We ran r2SCAN meta-GGA on a neutral Ir vacancy in NbIrNi4 [F-43m] (24-atom cell) and found that its density of electronic states g(E) within roughly 0.4 eV on either side of the Fermi level is 0.998 states/eV per atom. We ran PBE0 on Te replacing S in zinc blende cadmium sulphide [F-43m, #216] (1/16 substitution) and found that its theoretical widest band gap in the vicinity of the Fermi level is 2.598 eV and its theoretical HOMO-LUMO gap is 2.598 eV. Measurements on undoped CdS (zincblende, F-43m) find a band gap of 2.4 eV (300 K, direct). When Sb replacing In in B1 indium(III) arsenide (1/27 substitution) is calculated with DFT (PBEsol) (remark: doubtful), the energy of substitution is 0.24 eV. When a neutral Cu vacancy (site 2 of 2) in AgCu4F8 [C2/m] (26-atom cell) is calculated with BEEF-vdW (remark: doubtful: the average over energy may be far from the value at the Fermi level itself, and can even change the other way), the density of electronic states g(E) within roughly 0.4 eV on either side of the Fermi level is 0.430 states/eV per atom and the spin polarisation near the Fermi level is -60.13 %. When the (11-20) surface of SrPdP [P-6m2] (10.2 Å film) is calculated with HSE06 hybrid DFT (remark: doubtful: it includes the strain energy of another functional's geometry), the E_surf is 1.05 J m-2. When tetragonal MnFeB2 [I41md, #109] is calculated with DFT (PBEsol), the net magnetic moment μ is 0.82 Bohr magnetons per atom. In experiments on MnFeB2 (alloy, Pnma), the saturation moment per atom is 0.6816 μB (magnetometry). When the (010) surface of MnOF2 [P21/c] (7.4 Å film) is calculated with DFT (PBEsol), the electron affinity is 5.71 eV. We ran r2SCAN+D3(BJ) on a neutral Sc monovacancy (site 2 of 3) in orthorhombic Sc5As4Se [Immm, #71] (calculated in a cell of 30 atoms) and found that its density of electronic states g(E) within roughly 0.4 eV on either side of the Fermi level is 0.139 states/eV per atom. We ran DFT (PBEsol) on Si replacing As in hexagonal Ta4AuC2As [P-6m2, #187] (1/4 substitution) and found that its density of electronic states g(E) within roughly 0.4 eV on either side of the Fermi level is 0.372 states/eV per atom. We ran DFT (PBEsol) on the (100) surface plane of orthorhombic NbCo5 [Cmmm, #65] (film 7.1 angstroms in thickness) and found that its E_vac − EF is 4.55 eV. We ran OFR2 on As substituting for Si in Ti6Ge2Si [P31m] (1 in 6) and found that its density of electronic states g(E) within roughly 0.4 eV on either side of the Fermi level is 0.661 states/eV per atom. When tetragonal ZrTi4Fe5 [P4/mmm, #123] is calculated with EAM (force field) (remark: without LO-TO splitting), the highest Γ-point phonon frequency is 265 cm^-1. When a neutral B interstitial in orthorhombic MnFe5Co6 [Immm, #71] (24-atom supercell, elemental reference states) is calculated with r2SCAN meta-GGA, the formation energy E_f is 2.12 eV. When the (110) surface plane of cubic YScPd2 [Fm-3m, #225] (film 9.5 angstroms in thickness) is calculated with HSE06 hybrid DFT, the density of electronic states g(E) within roughly 0.2 eV on either side of the Fermi level is 0.556 states/eV per atom. We ran BEEF-vdW on a neutral Si-on-W antisite defect in orthorhombic WMoSiGe3 [Amm2, #38] (calculated in a cell of 36 atoms) and found that its density of electronic states g(E) within roughly 0.4 eV on either side of the Fermi level is 0.308 states/eV per atom. When the (11-20) surface of Zn3S2Se [P3m1] (7.7 Å film) is calculated with TPSS, the ionization potential is 5.95 eV.